Computed values

Crystal & Space group & System & observed & Theory & Remark & Result \\
\hline
MgGeAs2 & I-42d & - & - & HSE06 & - & calculated widest gap near the Fermi level 1.516 eV; calculated gap between filled and empty levels 1.516 eV \\
CaSb2O4 & C2/m & - & - & SG4 & - & calculated widest gap near the Fermi level 2.669 eV; calculated gap between filled and empty levels 2.669 eV \\
SnZrBr6 & R-3 & - & - & LDA & - & calculated widest gap near the Fermi level 1.458 eV; calculated gap between filled and empty levels 1.458 eV \\
3R delafossite CuYO2 & - & Ba_Y, 1 of 7 replaced & undoped CuYO2 (phase not stated): optical gap = 3.5 eV & DD-RSH-CAM & doubtful & calculated widest gap near the Fermi level 1.591 eV \\
Ga5P2As2Sb & C2 & - & - & TPSS & - & calculated widest gap near the Fermi level 0.952 eV; calculated gap between filled and empty levels 0.952 eV \\
ordered GaTe0.5S0.5 & - & Zn_Ga (next to 1 Ga and 3 Te) in a sheet, 1 of 18 replaced & - & WC & - & calculated widest gap near the Fermi level 0.934 eV; calculated gap between filled and empty levels 0.000 eV \\
Ga5As4Sb & I-4 & - & - & evGW0@r2SCAN & - & calculated widest gap near the Fermi level 1.305 eV; calculated gap between filled and empty levels 1.305 eV \\
ordered Cd0.25Zn0.75O & Pmn2_1 & - & Cd0.25Zn0.75O (alloy, P63mc): band gap = 2.46 eV (film, near-band-edge luminescence) & r2SCAN+D3(BJ)-ATM & - & calculated widest gap near the Fermi level 0.792 eV; calculated gap between filled and empty levels 0.792 eV \\